First-principles data

Compound & Symmetry & Case & Functional & Remark & Result & lab value \\
\hline
CuAu-I ordered InGaAs2 & P-4m2 & neutral In vacancy, 32-atom cell & r2SCAN & - & mean radial displacement of the defect's first coordination shell (positive outward) -0.282 Å; displacement d$_{max}$ of the most displaced host atom 0.329 Å & - \\
Si$_2$CGe(11-20) surface & No. 156 & 6.9 Å slab & PBEsol+D3(BJ) & - & IP 4.46 eV & - \\
delta-hafnium mononitride(001) surface & - & 11.3 Å slab & PW91 & - & workfunction 2.26 eV & HfN (Fm-3m): work function = 3.7 eV \\
TiNi2AuZn2 & P4mm & - & PET-OMat-S (machine-learned potential) & - & formation energy per atom -0.30 eV/atom & - \\
SiGe5N8 & Pm & neutral Ge vacancy (site 3 of 5), 28-atom cell & r2SCAN & doubtful & largest atomic spin magnetic moment 0.647 μB & - \\
chalcostibite copper antimony disulfide & No. 62 & - & PBE & - & a 6.135 Å; unit-cell edge length b 3.833 Å; lattice constant c 14.49 Å; theoretical density 4.863 g/cc; average distance from each atom to its closest neighbor 2.353 Å; shortest interatomic distance d$_{min}$ 2.299 Å & a = 6.016, b = 3.797, c = 14.499 Å (diffraction, on the paper's own axes), density = 4.98 g/cm³ (orthorhombic) \\
Ge$_3$Si$_3$N$_8$ & No. 9 & - & PBE & - & calculated largest energy gap near the Fermi level 3.237 eV; calculated HOMO-LUMO gap 3.237 eV & - \\
AlGa$_3$Te$_4$ & - & isolated sheet & PBE0@PBE & - & E$_{vac}$ − E$_{CBM}$ 3.31 eV & - \\
Zn$_4$GeSiO$_8$ & No. 82 & neutral Zn self-interstitial, 28 atoms per supercell, pure elements as reference & PBE+D3 & doubtful: it includes the strain energy of another functional's geometry & energy of formation 3.47 eV & - \\
MnS & R-3m & - & HSE06 & - & calculated largest energy gap near the Fermi level 2.612 eV; calculated HOMO-LUMO gap 2.612 eV; largest atomic spin magnetic moment 4.382 μB & MnS (α, Fm-3m): ordered moment = 5 μB (for Mn, low temperature, neutron diffraction) \\
gold(111) surface & No. 225 & 12.0 Å slab & PBE & - & average distance from each atom to its closest neighbor 2.951 Å; slab thickness between the outermost nuclei 9.708 Å; shortest interatomic distance d$_{min}$ 2.951 Å & - \\
TaS2 & R-3m & sheet, 4 layers & vdW-DF-cx & - & workfunction 5.16 eV & TaS2 (P63/mmc): work function = 5.6 eV \\
Al$_2$PAs(010) surface & No. 8 & 17.9 Å slab & PBEsol & - & IP 5.51 eV & - \\
Pt2Si & I4/mmm & - & optB86b-vdW & - & calculated energy band gap 0.00 eV & - \\
BiSb3Te6 & Cm & Ti substituting for Sb (site 2 of 3), 1 in 9 & LDA & - & net spin magnetic moment per cell 0.969 μB; largest atomic spin magnetic moment 0.626 μB & - \\
Mg$_3$Zn$_3$S$_2$Se$_3$Te & No. 6 & - & r2SCAN & - & mean nearest-neighbour (NN) distance of zinc for a coordination number of 4 2.468 Å; mean nearest-neighbour (NN) distance of magnesium for a coordination number of 4 2.555 Å & - \\